DFT results

Calculations on trigonal CoRe2O8 (P-3m1) with PBEsol+DMFT yield a calculated band gap of 2.08 eV.
Calculations on monoclinic TlIn2N3O6 (C2) with rSCAN yield a calculated band gap of 1.20 eV.
With HSE06, we obtain for a (100) slab of ZrAgAl (thickness ≈ 11 Å, Pd substituted for the outermost Ag) a calculated band gap of 0.00 eV.
Calculations on a (110) slab of tetragonal NdIrP (I41md) (4.3 Å slab) with r²SCAN yield a calculated band gap of 0.00 eV.
Calculations on MgZrRh (Pnma) with r2SCAN-L yield a calculated band gap of 0.00 eV.
With TASK, we obtain for a nanosheet of 14H polytype of lead iodide (3-layer-thick film) a calculated band gap of 3.79 eV. As measured, PbI2 (R-3m) has a band gap of 2.8 eV (film, 2 layers, scanning tunnelling spectroscopy).
With PBEsol, we obtain for rhombohedral Mo3As2P (R32) a calculated band gap of 0.00 eV.
With BLYP, we obtain for monoclinic HfZr2O (C2) a calculated band gap of 0.00 eV.
Calculations on orthorhombic Ra2PdO3 (Immm) with MGGAC yield a calculated band gap of 0.57 eV.
With HSE06@PBE, we obtain for a sheet of Pb4S2TeSe a calculated band gap of 1.73 eV.
Calculations on a (11-20) slab of rhombohedral ordered Cd0.4Hg0.6S0.4Te0.6 (R3m) (6.6 Å slab) with SCAN+rVV10 yield a calculated band gap of 1.09 eV.
With HISS, we obtain for a (100) slab of tetragonal CdZn2STe2 (I-4m2) (4.2 Å slab) a calculated band gap of 2.78 eV.
With HSE12s, we obtain for the (100) surface of Nb3Al2 (P4/mbm) (13.9 Å film) a calculated band gap of 0.00 eV.
With vdW-DF2, we obtain for the (110) surface of Co2PtNiAl2 (P4mm) (3.9 Å film) a calculated band gap of 0.00 eV.
Calculations on a (11-20) film of YAu2In (about 9 Å thick (on the ordered crystal's own axes), with Pt for the outermost Au) with HSE06 yield a calculated band gap of 0.00 eV.
Calculations on a (10-10) slab of hexagonal NbV2 (P63/mmc) (4.4 Å slab) with HSE12s yield a calculated band gap of 0.00 eV.
With HSE06+D3(BJ), we obtain for rhombohedral HfSe2 (hafnium diselenide) (R-3m) a calculated band gap of 0.74 eV. In the lab, HfSe2 (1T) shows a band gap of 1.1 eV (indirect).
With HSE06, we obtain for the (001) surface of HfAg (P4/nmm) (6.5 Å film) a calculated band gap of 0.00 eV.
Calculations on a (100) slab of tetragonal BaGa (I4/mmm) (14.6 Å slab) with v2-sregTM yield a calculated band gap of 0.00 eV.
With SCAN, we obtain for a (10-10) slab of trigonal LiRhS2 (P-3m1) (12.4 Å slab) a calculated band gap of 0.58 eV.
With r²SCAN, we obtain for monoclinic CaSnZnCdO4 (Pm) a calculated band gap of 1.01 eV.
With PBEsol+DMFT, we obtain for the (100) surface of BaRuIrAs2 (I-4m2) (4.1 Å film) a calculated band gap of 0.00 eV.
With PBEsol, we obtain for a (110) slab of tetragonal Y4Au5In (P4/mmm) (5.0 Å slab) a calculated band gap of 0.00 eV.
Calculations on a (001) slab of orthorhombic Ag3In (Pmmn) (15.3 Å slab) with r²SCAN yield a calculated band gap of 0.00 eV.